DFT results

Formula & Symmetry & Case & Theory & Remark & Result & observed \\
\hline
monoclinic GeO4Zr & P2_1/m, No. 11 & - & r2SCAN & doubtful: it includes the strain energy of another functional's geometry & formation energy per atom -2.71 eV/atom & - \\
orthorhombic barium zirconium titanium oxide (Ba2ZrTiO6) & Amm2, No. 38 & shear strain of +1.12% between the [010] and [100] directions & LDA & - & mean nearest-neighbour (NN) spacing 2.112 Å; shortest O–neighbor distance in the first coordination shell 1.849 Å; maximum first-shell O–neighbour separation r_max 2.102 Å & - \\
Hf3SiO8 & C2/m & +2% biaxial strain in the (010) plane & MACE-MPA-0 (machine-learned potential) & - & V/N 11.7 Å³/atom & - \\
trigonal tantalum chromium aluminum carbide (Ta5Cr3Al2C6) & P3m1, No. 156 & - & PBE & - & a 3.083 Å; cell length c 23.29 Å; density 10.28 g/cc; mean nearest-neighbour (NN) spacing 2.225 Å; shortest Cr–neighbor distance in the first coordination shell 2.089 Å; maximum first-shell Cr–neighbour separation r_max 2.132 Å & - \\
Zr2CN & Fmmm & - & revTPSS & - & density of states within about 0.4 eV of the Fermi energy 0.230 states/eV per atom & - \\
hexagonal mercury telluride (HgTe) & P6_3/mmc, No. 194 & - & PET-OMat-S (machine-learned potential) & - & formation energy per atom -0.02 eV/atom & HgTe (F-43m): formation enthalpy = -33.89 kJ/mol \\
tetragonal praseodymium copper oxide (Pr2CuO4) & I4/mmm, No. 139 & uniaxial strain ε = -3% along [100] & CHGNet 0.3.0 (machine-learned potential) & - & V/N 14.2 Å³/atom & unstrained Pr2CuO4 (I4/mmm): volume = 13.69 Å³/atom (diffraction) \\
realgar (AsS) & - & shear strain of +3.6% between the [010] and [001] directions & PBE0@PBE & - & calculated band gap 2.89 eV & unstrained AsS (P21/c): band gap = 2.4 eV (single crystal, photoconductivity threshold) \\
GaTe & - & sheet & PET-OMat-S (machine-learned potential) & - & formation energy per atom -0.37 eV/atom & - \\
tetragonal potassium indium selenide (KInSe2) & I-42d, No. 122 & (001) biaxial strain, ε = +1% & PBE & - & ε⊥ (normal to the (001) plane) -1.978 % & - \\
RuSi2 & Fm-3m & - & LDA & - & density of states within about 0.2 eV of the Fermi energy 0.760 states/eV per atom; Fermi velocity averaged over the Fermi surface 5.570 10⁵ m/s & - \\
orthorhombic magnesium cadmium tin oxide (MgCdSn2O6) & Pmn2_1, No. 31 & - & PBEsol & - & a 7.830 Å; cell parameter along the b axis 5.525 Å; cell length c 5.373 Å; density 6.717 g/cc; mean nearest-neighbour (NN) spacing 2.085 Å & - \\
monoclinic CuILi2S3Te & Cm, No. 8 & - & PBE & - & formation energy per atom -0.58 eV/atom & - \\
monoclinic barium strontium titanium oxide (BaSrTi2O6) & Cm, No. 8 & - & LAK & doubtful: it includes the strain energy of another functional's geometry & formation energy per atom -3.46 eV/atom & - \\
VMoN2 & P3m1 & on the lattice of NbMoN2 & PBE & - & mean nearest-neighbour (NN) spacing 2.178 Å; mean bond length between the V site and its 6 nearest neighbours 2.180 Å & - \\
tetragonal intermetallic Pt3Ni3Sn2 & P-4m2, No. 115 & - & PBEsol & - & formation energy per atom -0.33 eV/atom & - \\